Simulation summary

At the PBEsol+U level, monoclinic wolframite-type CuWO4 (P2/c) shows a total (electronic + ionic) dielectric constant of 16.9.

According to r²SCAN, P4 Ru1 Si4 (#1) has a total (electronic + ionic) dielectric constant of 16.4.

When Tl3AsSe3 (R3m) is measured, the static permittivity is 26 (microwave measurement at 9.6 GHz). At the r2SCAN and r2SCAN+rVV10 level, Tl3AsSe3 (R3m) shows a total (electronic + ionic) dielectric constant of 23.9.

At the r²SCAN level, Al1 N3 Si1 Sr1 (#4) shows a total (electronic + ionic) dielectric constant of 11.9.

According to r2SCAN+U and HSE06, murdochite-type Ni<sub>6</sub>MnO<sub>8</sub> (#225) has a total (electronic + ionic) dielectric constant of 10.6.

According to r²SCAN, B2 S4 Sr1 (#148) has a total (electronic + ionic) dielectric constant of 8.9.

According to r2SCAN+U and HSE06, Mn1 O2 Zn1 (#122) has a total (electronic + ionic) dielectric constant of 8.4.

At the r²SCAN level, O13 P4 Y2 (#20) shows a total (electronic + ionic) dielectric constant of 6.6.